Computed values

r²SCAN+SOC predicts that orthorhombic ZnAg2GeS2Te2 [Fmm2] (remark: doubtful: it includes the strain energy of another functional's geometry) has an enthalpy of formation of -0.28 eV per atom.
PET-OMAD-S+D3(BJ) (machine-learned potential) gives rhombohedral GaAlN2 [R3m] (+1.6% (0001) biaxial strain) an E(ε) − E(0) of 7.519 meV/atom and an average in-plane normal stress (+ tensile, − compressive) of 6.803 GPa.
hybrid DFT (HSE06) gives NiSi [C2/m] an average volume per atom of 12.4 Å^3/atom. Experiment gives NiSi (Pnma) a volume of 12.10 Å³/atom (diffraction).
DFT (r2SCAN) predicts that tetragonal TlCuTe2 [I-42d] has a lowest Γ-point phonon frequency excluding acoustic modes (imaginary reported as negative) of 37.95 cm-1.
MS-PBEl gives orthorhombic PbCdCu2S2Te2 [Fmm2] (under 2 GPa) a theoretical band gap of 0.00 eV.
DFT (PBEsol) predicts that tetragonal Cs4Sr4AsPBi2 [I4mm] has an effective mass of electrons of 0.18 m_0.
hybrid DFT (HSE06) predicts that tetragonal AlNi6Zr [P4/mmm] has a lowest Γ-point phonon frequency excluding acoustic modes (imaginary reported as negative) of 140.5 cm-1.
DFT (PBEsol) predicts that tetragonal Rb2AsOF5 [I4mm] (+1% (110) biaxial strain) has an ε_s of 5.9.